First-principles data

[PW91] MnFe, (101) film, about 8 Å thick ({111} on the underlying cubic axes) (remark: doubtful): work function = 5.03 eV
[PBE] trigonal NbMo2CN2 [P3m1, #156], neutral nitrogen self-interstitial, 24-atom cell, from the pure elements: formation energy = 3.62 eV
[PBE+D3(BJ)] monoclinic PtPdS4 [P2/m, #10], two-dimensional (2D) nanosheet, 1 layer: mean distance to the nearest neighbour = 2.386 Å, height between the outermost atoms = 2.500 Å, lattice constant a = 3.524 Å, lattice constant b = 6.100 Å
[PW91] B11 TiCu, (100) slab, 10.9 Å film: work function = 3.02 eV
[r2SCAN] tetragonal Ni3AuIn2 [I4mm, #107], (100) slab, 3.9 Å film: work function = 4.53 eV
[PET-OMat-S (machine-learned potential)] tetragonal CSi3 [P-4m2, #115], neutral antisite silicon on the carbon sublattice, 32-atom cell, C-rich: formation energy = -0.81 eV
[PBE] hexagonal WSiC2 [P63mc, #186]: lattice constant a = 3.106 Å, lattice constant c = 11.29 Å
[rev-vdW-DF2] hexagonal Cs6O2ICl [P-6m2, #187], (11-20) slab, 16.2 Å film: electron affinity = 1.59 eV
[PBE] rock-salt TiN [Fm-3m], Cl substituting for N, 1 in 16: density of states within about 0.4 eV of the Fermi level = 0.400 states/eV per atom
[PET-OMat-S (machine-learned potential)] orthorhombic In3GaAs3Bi [Amm2, #38], sulfur atom occupying an arsenic lattice site (next to 2 Ga and 2 In), 1 in 12: substitution energy = -0.18 eV
[PBE] monoclinic In2Al3As5 [C2, #5], neutral antisite indium on the arsenic sublattice (site 3 of 3), 40-atom cell (remark: doubtful): net spin moment of the cell = 0.366 μB, largest spin moment on one atom = 0.028 μB
[LDA] gamma-TaNO, (100) slab, 12.4 Å film: electron affinity = 4.93 eV
[PBEsol] trigonal K9Te3H2F [P-3m1, #164]: lattice constant a = 7.416 Å, lattice constant c = 9.085 Å
[PBE+D3(BJ)] 24H-CdI2 [P3m1], sheet, 3 layers: electron effective mass = 0.51 electron masses
[r2SCAN+rVV10] monoclinic NbMoAs4 [C2/m, #12], (100) slab, 12.6 Å film: work function = 4.90 eV
[PBE] RuAl2 [I4/mmm], (110) surface, 17.7 Å film: work function = 4.27 eV
[r2SCAN] tetragonal TiSb2 [I4/mcm, #140], (101) slab, 8.7 Å film: surface energy = 0.93 J/m²
[PBE] monoclinic MgZnGe2O6 [Cm, #8] (remark: doubtful): hole mass (harmonic mean over directions) = 1.975 m_e
[PBEsol] orthorhombic W3Mo2 [Fmmm, #69]: density of states within about 0.2 eV of the Fermi level = 0.534 states/eV per atom
[MS2] GaGeTe, neutral antisite germanium on the tellurium sublattice in a sheet, 24-atom cell: calculated widest gap near the Fermi level = 0.466 eV, calculated gap between filled and empty levels = 0.466 eV
[rev-vdW-DF2] orthorhombic PtMo3Se8 [Pmm2, #25], neutral selenium vacancy (site 1 of 4), 24-atom cell, from the pure elements (remark: doubtful: it includes the strain energy of another functional's geometry): formation energy = 1.58 eV
[PBEsol] Sc2InGaO6 [R3], Sn substituting for Ga, 1 in 4: substitution energy = 2.12 eV
[PBE] tetragonal W2B [I4/mcm, #140], neutral hydrogen at an interstitial site, 24-atom cell: density of states within about 0.4 eV of the Fermi level = 0.519 states/eV per atom
[AM05] sillimanite (Al2SiO5), neutral aluminum vacancy (4-fold site), 32-atom cell: calculated widest gap near the Fermi level = 4.677 eV, calculated gap between filled and empty levels = 0.000 eV; vs expt.: undoped Al2SiO5 (Pnma): band gap 9.1 eV (single crystal, XPS valence edge plus core-level electron energy loss onset)